At the GGA-PBEsol level, Sc₆RhTe₂ [P6̄2m] shows a volume of 21.3 Å3/atom. Experimentally, it has a volume of 22.00 Å³/atom (diffraction).

According to r²SCAN, ScYO₃ [R3c] (-0.75% uniaxial deformation along [0001]) has a volume of 12.9 Å3/atom.

According to SevenNet-0 (machine-learned potential), MnBiS2Cl [C2/m] has a volume of 22.9 Å3/atom. When MnBiS2Cl (Pnma) is measured, the volume is 22.68 Å³/atom (diffraction).

According to GGA-PBEsol, MgCdZn2O4 [R3m] (+0.75% biaxial strain in the (11-20) plane) has a volume of 12.9 Å3/atom.